Simulation summary

At the r2SCAN level, Sc4Co3Pt in Pmmm shows an energy of formation of -0.58 eV/atom.
At the r2SCAN level, La4Zn2O in Fd-3m shows an energy of formation of -1.05 eV/atom.
At the r2SCAN level, SmScO3 in Ibca shows an energy of formation of -3.73 eV/atom.
At the r2SCAN level, Ag2CdIn in Pmm2 shows an energy of formation of -0.05 eV/atom.
According to r2SCAN+rVV10, Pt3Ge4IrSe4 in P1 has an energy of formation of -0.54 eV/atom.
At the r2SCAN level, Pr3InO in Pm-3m shows an energy of formation of -1.55 eV/atom.
At the revTPSS level, Sr5In3 in I4/mcm shows an energy of formation of -0.34 eV/atom.
At the r2SCAN level, Sc3ZrN4 in Pm-3m shows an energy of formation of -2.17 eV/atom.
According to r2SCAN, HfZr2Se6 in P-3m1 has an energy of formation of -1.57 eV/atom.
At the r2SCAN level, CaMg2Cu2 in Cmmm shows an energy of formation of -0.09 eV/atom.
When KTaO3 (Pm-3m) is measured, the formation enthalpy is -1408 kJ/mol (perovskite, powder, calorimetry). At the HSE06 level, cubic perovskite KTaO3 shows an energy of formation of -2.74 eV/atom.
At the r2SCAN level, Y5Se2 in C2/c shows an energy of formation of -1.04 eV/atom.